Calculated properties

Formula	Space group	Case	Theory	Remark	Result	experiment
IrFe₁₅	Pm-3m, No. 221	-	r2SCAN	-	largest atomic magnetic moment 2.86 μB; spontaneous magnetization 2.49 T; magnitude of the spin polarisation of the Fermi-level density of states 63 %; energy gain of the FM state over the most stable alternative spin configuration 152 meV per magnetic atom	-
NbKS₂(0001)	P6₃/mmc, No. 194	-	r2SCAN+rVV10	-	surface energy γ 0.70 J/m2	-
Al2AsP	P-4m2	-	r2SCAN+rVV10	-	shear modulus μ 48 GPa; tensile modulus 121 GPa	-
Co₅SiB₂	I4/mcm, No. 140	-	r2SCAN	the magnetic order is undecided	net spin moment 0.68 μB per atom	-
Ti3Te4	P63/m	(11-20) surface	r2SCAN	-	surface energy γ 0.43 J/m2	-
chalcopyrite silver aluminum diselenide	-	-	HSE06	-	theoretical E_g^dir 2.31 eV	band gap = 2.55 eV
La₈Ge₅Se	I-4, No. 82	-	r2SCAN	-	ΔE_f -1.12 eV per atom	-
MgAg₂SiTe₄	I-42m, No. 121	-	HSE06	-	theoretical energy gap 1.43 eV	-
NaIrS2	R-3m	(10-17) surface	r2SCAN	-	surface energy γ 0.74 J/m2	-
Rh₃Fe₂LiO₈	R3m, No. 160	-	r2SCAN+U	-	bulk modulus B 167 GPa	-
NbLaGe₃	P6₃/mmc, No. 194	-	r2SCAN	-	mass density 7.18 g/cm³; energy relative to competing phases -28 meV atom⁻¹; atomisation energy per atom 5.07 eV per atom; DOS(E_F) 0.52 per eV per atom	-
GaSbO₄ (gallium antimonate)	I4₁md, No. 109	-	r2SCAN	-	volume per atom 10.8 Å^3/atom	-
Ni₂CdTeO₆	R3, No. 146	-	r2SCAN+U	-	shear modulus μ 63 GPa; tensile modulus 169 GPa	-
Rb₂TeS₄	C2, No. 5	-	derived from AFQMC on cohesion (with the RPA's size correction)	-	correlation component E_coh^corr of the cohesive energy 1.50 eV per atom	-
MgIn2GeN4	I-4	-	r2SCAN	-	ΔE_f -0.38 eV per atom	-
ordered CoGa₀.₅Al₀.₅	Fm-3m, No. 225	-	r2SCAN	-	bulk modulus B 178 GPa	-
MnMgTe₂	I-42d, No. 122	-	r2SCAN	-	largest atomic magnetic moment 4.38 μB; spontaneous magnetization 0.00 T; energy gain of the FM state over the most stable alternative spin configuration -52 meV per magnetic atom	-
Co₃NiAgO₈	R-3m, No. 166	-	r2SCAN	the magnetic order is undecided	largest atomic magnetic moment 0.49 μB; spontaneous magnetization 0.16 T; energy gain of the FM state over the most stable alternative spin configuration 1 meV per magnetic atom	-
SnAg₂SeS₂	Cmc2₁, No. 36	-	r2SCAN+rVV10	-	volume per atom 25.1 Å^3/atom	-
Hf2NbIn	P4/mmm	-	r2SCAN	-	ΔE_f -0.18 eV per atom	-
CaAs₂O₆	P-31m, No. 162	-	diffusion Monte Carlo on cohesion (with LDA's fixed nodes)	-	E_coh (DMC) 4.74 eV per atom	-
ZnPd₃Eu₃As₄	Pmmm, No. 47	-	r2SCAN	-	volume per atom 20.8 Å^3/atom	-
CuMnTi₂(221)	Fm-3m, No. 225	ISPIN = 1	r2SCAN	-	electron work function 3.75 eV	-
B2 PdAl	Pm-3m	u: 3.0, double counting: fixed, bands: r2scan, kelvin: 600	r2SCAN+DMFT at 600 K with U = 3 eV and a fixed double counting	-	DMFT magnetic-ion character of the band-edge states (lesser of the two edge values, 0 if there is no gap or a broad band defines it) 0.00 %	-
Na₃Ca₄P₃O₁₅Te	P6₃, No. 173	-	r2SCAN	-	net spin moment 0.00 μB per atom	-
CaAl2S4	Fddd	-	r2SCAN	-	net spin moment 0.00 μB per atom	-
Ag₃La₅(103)	P4/mmm, No. 123	-	r2SCAN	-	electron work function 3.03 eV	-
CaTi2SnO6	Amm2	(011) surface	r2SCAN	may be polar	surface energy γ 1.08 J/m2	-
BaV3O8	P21/m	-	PBEsol+DMFT at 600 K, paramagnetic	-	largest equal-time local moment ⟨m_z²⟩^(1/2) from dynamical mean-field theory (DMFT) 1.60 μB; largest screened local moment along one axis from paramagnetic DMFT 0.95 μB; E_g (DMFT, paramagnetic) 0.93 eV	-
Ta₂FeS₆	Cm, No. 8	-	r2SCAN	-	mass density 5.82 g/cm³; energy relative to competing phases 33 meV atom⁻¹; atomisation energy per atom 5.20 eV per atom	-
BaGdCuO2(BO3)	P4bm	-	r2SCAN	-	bulk modulus B 119 GPa	-
Au₂Rb₃Br	P4/mmm, No. 123	-	r2SCAN	-	bulk modulus B 16 GPa	-